{"compound": "Mn4Al3", "system": "(001) film, about 10 Å thick ({100} on the underlying cubic axes), with In for the outermost Al", "method": "LDA", "DOS within ~0.2 eV of E_F [states/eV per atom]": 1.012, "highest spin magnetic moment among all atomic sites [μB]": 0.000, "spin polarization around the Fermi energy [%]": 11.83}
{"compound": "Cd2Zn8Se3S5Te2", "space_group": "C2", "method": "PBEsol", "hole conductivity effective mass (directional harmonic mean) [mₑ]": 0.484, "mixing energy relative to CdZn4Se4Te and CdZn4S4Te in the Imm2 structure [meV atom⁻¹]": 6.547}
{"compound": "body-centered cubic Na (111) surface", "system": "film thickness 4.8 Å", "method": "r²SCAN", "remark": "doubtful", "DOS within ~0.2 eV of E_F [states/eV per atom]": 0.518}
{"compound": "Ca2NBr", "space_group": "R-3m", "method": "r²SCAN", "formation energy [eV atom⁻¹]": -1.70}
{"compound": "La3GeSe2", "space_group": "C2/m", "system": "Sb substituting for Ge, 1 in 5", "method": "PBEsol", "DOS within ~0.4 eV of E_F [states/eV per atom]": 0.406}
{"compound": "LaPtGe3", "space_group": "P2/m", "system": "(100) surface, 17.0 Å film", "method": "rev-vdW-DF2", "remark": "doubtful: it includes the strain energy of another functional's geometry", "surface energy [J/m2]": 1.14}
{"compound": "PuBi", "space_group": "Fm-3m", "system": "(110) surface, 13.4 Å film", "method": "PBEsol+SOC", "remark": "not the ground state", "theoretical E_g [eV]": 0.00}
{"compound": "wadsleyite (Mg2SiO4)", "space_group": "Imma", "system": "niobium dopant on a silicon site (Nb_Si), substitution level 1/4", "method": "r²SCAN", "remark": "doubtful: two programs disagree under PBEsol", "highest spin magnetic moment among all atomic sites [μB]": 0.713}
{"compound": "Pt2S3Se", "system": "tellurium dopant on a sulfur site (Te_S) (site 1 of 3) in a sheet, 8.33% Te doping", "method": "HSE06", "theoretical maximum gap around the Fermi energy [eV]": 2.301, "theoretical electronic gap between occupied and empty levels [eV]": 2.301}
{"compound": "HfTiMo2N2", "space_group": "Pm", "system": "neutral hafnium self-interstitial (Hf_i), 24-atom simulation cell", "method": "HISS", "remark": "doubtful: the average over energy may be far from the value at the Fermi level itself, and can even change the other way", "DOS within ~0.4 eV of E_F [states/eV per atom]": 0.292}
{"compound": "Sc2GaBN4", "space_group": "P1", "method": "LAK", "remark": "doubtful: a reported test of magnetic order or of stability may not show what is said of it", "theoretical E_g [eV]": 2.26}
{"compound": "Ca2YGa6", "system": "film, in (10-10) orientation,, ~13 Å thick ({11-20} of the parent hexagonal lattice)", "method": "LDA", "DOS within ~0.2 eV of E_F [states/eV per atom]": 0.543}
{"compound": "InGa4P4As (11-20) surface", "space_group": "R3m", "system": "film thickness 5.9 Å", "method": "r²SCAN", "E_vac − E_CBM [eV]": 4.80}
{"compound": "Zr4Al (001) surface", "space_group": "I4/m", "system": "film thickness 4.2 Å", "method": "r2SCAN+rVV10", "DOS within ~0.2 eV of E_F [states/eV per atom]": 1.303}
{"compound": "InGaS3", "space_group": "P6_1", "system": "lead dopant on an indium site (Pb_In), substitution level 1/6", "method": "r2SCAN+rVV10", "ΔE_sub [eV]": 1.57}
{"compound": "MnRh2Ga", "space_group": "Fm-3m", "system": "(110) surface, 4.2 Å film", "method": "HSE06", "spin polarization around the Fermi energy [%]": -28.37, "highest spin magnetic moment among all atomic sites [μB]": 4.389}
{"compound": "Sb2AsS2", "space_group": "C2/m", "system": "gold dopant on an antimony site (Au_Sb) (3-fold site), substitution level 1/12", "method": "MACE-MPA-0+D3(BJ) (machine-learned potential)", "ΔE_sub [eV]": 1.05}
{"compound": "CaRuCoSi2", "space_group": "I-4m2", "method": "r²SCAN", "DOS within ~0.2 eV of E_F [states/eV per atom]": 0.528}
{"compound": "KLiTlSb (11-20) surface", "space_group": "R3m", "system": "film thickness 9.4 Å", "method": "LDA", "remark": "doubtful: it includes the strain energy of another functional's geometry", "surface energy [J/m2]": 0.42}
{"compound": "Ta5S8", "space_group": "C2/m", "system": "two-dimensional crystal, 1 layer thick", "method": "r2SCAN-L", "WF [eV]": 5.75}
{"compound": "SnSi8C (010) surface", "space_group": "Cm", "system": "film thickness 7.4 Å", "method": "LDA", "WF [eV]": 4.91}
{"compound": "Ta3MoZn8", "space_group": "P3m1", "system": "neutral zinc-site vacancy (V_Zn) (site 4 of 4), supercell size: 36 atoms, reference: pure elements", "method": "BEEF-vdW", "remark": "doubtful: it includes the strain energy of another functional's geometry", "formation enthalpy [eV]": 1.34}
{"compound": "Nb6VPt", "space_group": "I4/mmm", "method": "r²SCAN", "DOS within ~0.4 eV of E_F [states/eV per atom]": 0.890}
{"compound": "WCr4Ga", "space_group": "F-43m", "system": "lead dopant on a gallium site (Pb_Ga), substitution level 1/4", "method": "r²SCAN", "DOS within ~0.4 eV of E_F [states/eV per atom]": 0.715}
{"compound": "ZrMnGe (010) surface", "space_group": "Pnma", "system": "film thickness 5.6 Å", "method": "PBEsol", "WF [eV]": 4.09}
{"compound": "Hf2TiRh3 (101) surface", "space_group": "P4/mmm", "system": "film thickness 8.8 Å", "method": "optB88-vdW", "DOS within ~0.2 eV of E_F [states/eV per atom]": 0.928}
{"compound": "Ta5Nb3Mn4In4", "space_group": "I4mm", "method": "r²SCAN", "DOS within ~0.4 eV of E_F [states/eV per atom]": 0.642, "mixing energy relative to Nb2MnIn and Ta2MnIn in the P4/mmm structure [meV atom⁻¹]": -0.326}
{"compound": "Bi2Se3", "space_group": "C2/m", "method": "HSE06+D3", "theoretical E_g [eV]": 0.93, "measured": "Bi2Se3 (rhombohedral tetradymite, R-3m): band gap = 0.22 eV (10 K, luminescence)"}
{"compound": "Li2CrF6", "space_group": "P4_2/mnm", "system": "neutral fluorine-site vacancy (V_F) (site 1 of 2), 36-atom simulation cell", "method": "HSE06", "remark": "doubtful", "theoretical maximum gap around the Fermi energy [eV]": 2.064}
{"compound": "Ga3Al2BAs6", "space_group": "P1", "system": "Zn substituting for Al (site 1 of 2), 1 in 4", "method": "HSE06", "ΔE_sub [eV]": 1.37}
{"compound": "V2Mn3CoSi2 (11-20) surface", "space_group": "R3m", "system": "film thickness 3.9 Å", "method": "r²SCAN", "remark": "doubtful", "mean nearest-neighbor separation [Å]": 2.372, "film thickness measured between the outermost atomic centers [Å]": 2.296, "minimum distance between any two atoms [Å]": 2.299}
{"compound": "Ag3SiTe4 (100) surface", "space_group": "I-42m", "system": "film thickness 12.3 Å", "method": "HSE06", "theoretical E_g [eV]": 0.55}